DFT results

tetragonal PmB4 [No. 127]
functional: r²SCAN
remark: 4f levels left out
calculated band-gap energy: 0.00 eV

triclinic Ga8B7N7Cl24 [No. 1]
functional: HSE
calculated band-gap energy: 3.54 eV

Be3ReO3N2H [Pm]
functional: HSE
calculated band-gap energy: 1.21 eV

monoclinic ScHf3N5 [No. 8]
functional: r²SCAN
calculated band-gap energy: 1.66 eV

orthorhombic Bi2Si2O7 [No. 41]
functional: DD-RSH-CAM with spin-orbit coupling
calculated band-gap energy: 5.38 eV

monoclinic Na5(CN2)2 [No. 12]
functional: HSE
calculated band-gap energy: 0.00 eV

tetragonal TlSiTe2 [No. 121]
functional: r2SCAN+rVV10
calculated band-gap energy: 1.38 eV

orthorhombic lanthanum scandate
functional: HSE
calculated band-gap energy: 5.85 eV
observed: band gap 6.0 eV (onset of optical conductivity)

orthorhombic thallium indium disulfide [No. 19]
functional: evGW0
calculated band-gap energy: 2.91 eV
observed: TlInS2 (layered, C2/c): band gap 2.28 eV (fundamental absorption edge)

cubic Cu3TaTe2Se2 [No. 216]
functional: HSE
calculated band-gap energy: 1.99 eV

trigonal AlSiCN [No. 156]
functional: HSE
calculated band-gap energy: 4.41 eV

triclinic MgZnGa2Al2Te2Se6 [No. 1]
functional: HSE
calculated band-gap energy: 2.68 eV

tetragonal AgSb4Te4F30 [No. 82]
functional: r2SCAN+rVV10
calculated band-gap energy: 0.94 eV

monoclinic LiBeAl3Si33C36 [No. 8]
functional: DD-r2SCANH
calculated band-gap energy: 3.32 eV

tetragonal HfAl2Ge [No. 139]
functional: r²SCAN
calculated band-gap energy: 0.00 eV

Ag2In2SF6 [Fd-3m]
functional: DD-r2SCANH with spin-orbit coupling
calculated band-gap energy: 1.88 eV